Calculations on C6Si5Sn (P3m1) with PBE yield a unit cell dimension a of 3.178 Å, a cell parameter along the c axis of 15.67 Å, a crystallographic density Dx of 4.014 g cm⁻³, an average nearest-neighbor distance ⟨dNN⟩ of 1.906 Å, a minimum first-shell distance around C of 1.849 Å and a maximum distance from C to its first-shell neighbors of 2.060 Å.
With r2SCAN, we obtain for Ti5S8 (C2/m) (+1.2% biaxial strain in the (001) plane) a unit cell dimension a of 11.68 Å, a lattice parameter b of 6.964 Å, a cell parameter along the c axis of 8.247 Å, a crystallographic density Dx of 3.429 g cm⁻³, an average nearest-neighbor distance ⟨dNN⟩ of 2.425 Å and a minimum first-shell distance around S of 2.384 Å.
Calculations on Co6Nb2TiV3 (P63mc) with PBE yield a unit cell dimension a of 4.784 Å and a cell parameter along the c axis of 15.86 Å.
Calculations on Fe3Mn2Ni7 (Fmmm) ((001) biaxial strain, ε = +1%) with PBEsol yield a unit cell dimension a of 5.013 Å, a lattice parameter b of 7.069 Å, a cell parameter along the c axis of 14.90 Å, a crystallographic density Dx of 8.656 g cm⁻³, an average nearest-neighbor distance ⟨dNN⟩ of 2.464 Å and a minimum first-shell distance around Mn of 2.488 Å.
With PBEsol, we obtain for ordered Hf0.5Ti0.5O2 (C2/m) ((001) biaxial strain, ε = +1.6%) a unit cell dimension a of 10.92 Å, a lattice parameter b of 3.940 Å, a cell parameter along the c axis of 7.678 Å, a crystallographic density Dx of 6.299 g cm⁻³, an average nearest-neighbor distance ⟨dNN⟩ of 1.965 Å and a minimum first-shell distance around Ti of 1.922 Å. When unstrained Hf0.5Ti0.5O2 (Pbcn) is measured, the density is 7.21 g/cm³.
Calculations on BaO6SrTi2 (Cm) with r2SCAN yield a unit cell dimension a of 5.612 Å, a lattice parameter b of 5.604 Å, a cell parameter along the c axis of 7.926 Å, a crystallographic density Dx of 5.552 g cm⁻³, an average nearest-neighbor distance ⟨dNN⟩ of 2.069 Å and a β angle of the conventional unit cell of 90.11 degrees.
With LDA, we obtain for Au2In3Pd2Sn (Amm2) a unit cell dimension a of 4.245 Å, a lattice parameter b of 6.849 Å, a cell parameter along the c axis of 20.80 Å, a crystallographic density Dx of 11.75 g cm⁻³, an average nearest-neighbor distance ⟨dNN⟩ of 2.751 Å and a minimum first-shell distance around In of 2.744 Å.
With PBEsol, we obtain for CrHfN3Nb (P3m1) (uniaxial [0001] strain of +1%) a unit cell dimension a of 3.084 Å, a cell parameter along the c axis of 7.392 Å, a crystallographic density Dx of 9.966 g cm⁻³, an average nearest-neighbor distance ⟨dNN⟩ of 2.139 Å, a minimum first-shell distance around N of 2.057 Å and a maximum distance from N to its first-shell neighbors of 2.222 Å.
Calculations on HfSnO4 (R-3m) (at 7.5 GPa) with PBEsol yield a unit cell dimension a of 3.488 Å, a cell parameter along the c axis of 17.88 Å, a crystallographic density Dx of 9.552 g cm⁻³, an average nearest-neighbor distance ⟨dNN⟩ of 2.152 Å, a minimum first-shell distance around Sn of 2.156 Å and a maximum distance from Sn to its first-shell neighbors of 2.230 Å.
With rev-vdW-DF2, we obtain for As5B3In2 (Fmm2) (P = 0.5 GPa) a unit cell dimension a of 6.745 Å, a lattice parameter b of 18.90 Å, a cell parameter along the c axis of 6.561 Å, a crystallographic density Dx of 5.057 g cm⁻³, an average nearest-neighbor distance ⟨dNN⟩ of 2.080 Å and an average distance from the As site to its first coordination shell of 2.000 Å.
With PBE, we obtain for NbO6ScSr2 (P4/mmm) a unit cell dimension a of 4.075 Å, a cell parameter along the c axis of 8.204 Å, a crystallographic density Dx of 4.986 g cm⁻³ and an average nearest-neighbor distance ⟨dNN⟩ of 2.148 Å.
With r2SCAN, we obtain for O2Si (C2221) (uniaxial [001] strain of +3%) a unit cell dimension a of 5.001 Å, a lattice parameter b of 8.759 Å, a cell parameter along the c axis of 8.453 Å, a crystallographic density Dx of 2.156 g cm⁻³, an average nearest-neighbor distance ⟨dNN⟩ of 1.609 Å and a minimum first-shell distance around O of 1.606 Å. Experiment gives O2Si (C2221) a = 5.034, b = 8.755, c = 8.212 Å (diffraction, on the paper's own axes). Experiment gives unstrained O2Si (α-tridymite, C2221) a density of 2.26 g/cm³.
Calculations on CdMg2O4Sn (P4mm) with rev-vdW-DF2 yield a unit cell dimension a of 3.918 Å, a cell parameter along the c axis of 7.457 Å, a crystallographic density Dx of 4.987 g cm⁻³ and an average nearest-neighbor distance ⟨dNN⟩ of 2.082 Å.
Calculations on L12 Pt3Sc with PBEsol yield a unit cell dimension a of 3.948 Å, a crystallographic density Dx of 17.01 g cm⁻³ and an average nearest-neighbor distance ⟨dNN⟩ of 2.791 Å. Experiment gives it a = 3.958 Å (ordered Cu3Au type).
Calculations on As2Cl2Na3Sb (Fmm2) (P = 6 GPa) with PBEsol yield a unit cell dimension a of 8.884 Å, a lattice parameter b of 11.22 Å, a cell parameter along the c axis of 6.479 Å, a crystallographic density Dx of 4.231 g cm⁻³, an average nearest-neighbor distance ⟨dNN⟩ of 2.747 Å and a minimum first-shell distance around Na of 2.746 Å.
Calculations on Hf6TaCo3C8 (P6/mmm) with PBE yield a unit cell dimension a of 8.195 Å and a cell parameter along the c axis of 3.383 Å.
Calculations on HfMo2N6W3 (C2/m) (P = 2 GPa) with PBE yield a unit cell dimension a of 14.91 Å, a lattice parameter b of 2.893 Å, a cell parameter along the c axis of 5.780 Å, a crystallographic density Dx of 13.40 g cm⁻³, an average nearest-neighbor distance ⟨dNN⟩ of 2.183 Å and a minimum first-shell distance around Mo of 2.170 Å.
With PBEsol, we obtain for anatase HfO2 (remark: doubtful) a unit cell dimension a of 3.967 Å.
Calculations on Cd2O6SnTi (R3) ((0001) biaxial strain, ε = -1.6%) with r2SCAN yield a unit cell dimension a of 5.301 Å, a cell parameter along the c axis of 15.22 Å, a crystallographic density Dx of 6.556 g cm⁻³, an average nearest-neighbor distance ⟨dNN⟩ of 2.017 Å, a minimum first-shell distance around O of 1.909 Å and a maximum distance from O to its first-shell neighbors of 2.393 Å.
Calculations on AlGaIn2Se6 (R3) (uniaxial [11-20] strain of -0.5%) with PBE yield a unit cell dimension a of 6.753 Å, a cell parameter along the c axis of 18.37 Å, a crystallographic density Dx of 5.514 g cm⁻³, an average nearest-neighbor distance ⟨dNN⟩ of 2.607 Å, a minimum first-shell distance around In of 2.696 Å and a maximum distance from In to its first-shell neighbors of 2.933 Å.
With PBEsol, we obtain for O8Ti3V (Cmmm) (relaxed from Cmmm structure 1) a unit cell dimension a of 6.457 Å, a lattice parameter b of 6.490 Å, a cell parameter along the c axis of 5.821 Å, a crystallographic density Dx of 4.391 g cm⁻³, an average nearest-neighbor distance ⟨dNN⟩ of 1.922 Å and a min. NN distance for V of 1.900 Å.
Calculations on ordered ZrSi0.5Ge0.5 (Pmn21) ((001) biaxial strain, ε = -1%) with PBEsol yield a unit cell dimension a of 3.785 Å, a lattice parameter b of 6.925 Å, a cell parameter along the c axis of 5.351 Å, a crystallographic density Dx of 6.704 g cm⁻³, an average nearest-neighbor distance ⟨dNN⟩ of 2.612 Å and a minimum first-shell distance around Zr of 2.696 Å.
Calculations on CNTiV (P4/mmm) (uniaxial [001] strain of -2%) with PBEsol yield a unit cell dimension a of 2.977 Å, a cell parameter along the c axis of 4.059 Å, a crystallographic density Dx of 5.763 g cm⁻³, an average nearest-neighbor distance ⟨dNN⟩ of 2.030 Å, a minimum first-shell distance around C of 2.030 Å and a maximum distance from C to its first-shell neighbors of 2.105 Å.
With PBE, we obtain for Bi3CoTb5 (P63/mcm) a unit cell dimension a of 9.339 Å and a cell parameter along the c axis of 6.501 Å.
Calculations on MoN2Ti (P-6m2) ((0001) biaxial strain, ε = -0.5%) with r2SCAN yield a unit cell dimension a of 2.955 Å, a cell parameter along the c axis of 10.40 Å, a crystallographic density Dx of 7.255 g cm⁻³, an average nearest-neighbor distance ⟨dNN⟩ of 2.124 Å, a minimum first-shell distance around Mo of 2.166 Å and a maximum distance from Mo to its first-shell neighbors of 2.194 Å.
With PBE, we obtain for Ga3NiSr (Cmcm) a unit cell dimension a of 6.311 Å, a lattice parameter b of 10.28 Å and a cell parameter along the c axis of 6.029 Å.
With PBE+U, we obtain for Ag3Al7Gd (R-3c) a unit cell dimension a of 8.168 Å and a cell parameter along the c axis of 21.25 Å.
With PBE, we obtain for O4WZn (P2/c) (uniaxial [010] strain of +2%) a unit cell dimension a of 4.719 Å, a lattice parameter b of 5.935 Å, a cell parameter along the c axis of 4.949 Å, a crystallographic density Dx of 7.506 g cm⁻³, an average nearest-neighbor distance ⟨dNN⟩ of 1.892 Å and a minimum first-shell distance around Zn of 2.064 Å. As measured, O4WZn (wolframite, P2/c) has a = 4.68, b = 5.712, c = 4.933 Å (powder x-ray diffraction, on the paper's own axes). As measured, unstrained O4WZn (sanmartinite (wolframite type), P2/c) has a density of 7.872 g/cm³ (298 K, X-ray density, X-ray diffraction).
Calculations on InAlP2 (Cm) with PBEsol yield a unit cell dimension a of 13.29 Å, a lattice parameter b of 4.008 Å, a cell parameter along the c axis of 11.34 Å, a crystallographic density Dx of 3.718 g cm⁻³, an average nearest-neighbor distance ⟨dNN⟩ of 2.406 Å and a β angle of the conventional unit cell of 115.2 degrees.
With PBEsol, we obtain for In2GaAlO6 (R3) (+1.5% biaxial strain in the (11-20) plane) a unit cell dimension a of 5.279 Å, a cell parameter along the c axis of 13.96 Å, a crystallographic density Dx of 6.331 g cm⁻³, an average nearest-neighbor distance ⟨dNN⟩ of 1.982 Å, a minimum first-shell distance around Al of 1.922 Å and a maximum distance from Al to its first-shell neighbors of 1.989 Å.
Calculations on As4In6PSb (Pm) with r2SCAN yield a unit cell dimension a of 7.535 Å, a lattice parameter b of 4.348 Å, a cell parameter along the c axis of 10.66 Å, a crystallographic density Dx of 5.427 g cm⁻³, an average nearest-neighbor distance ⟨dNN⟩ of 2.631 Å and a β angle of the conventional unit cell of 90.05 degrees.
Calculations on CoMnO6Y2 (P-6m2) ((11-20) biaxial strain, ε = -1%) with PBEsol (remark: not the ground state; doubtful: the cells may differ in a second way, such as a distortion that only some of them made, so their differences needn't come from the stated change) yield a unit cell dimension a of 3.500 Å, a crystallographic density Dx of 5.354 g cm⁻³, an average nearest-neighbor distance ⟨dNN⟩ of 1.931 Å, a minimum first-shell distance around O of 1.816 Å, a maximum distance from O to its first-shell neighbors of 2.605 Å and a (11-20) out-of-plane strain of 2.186 %.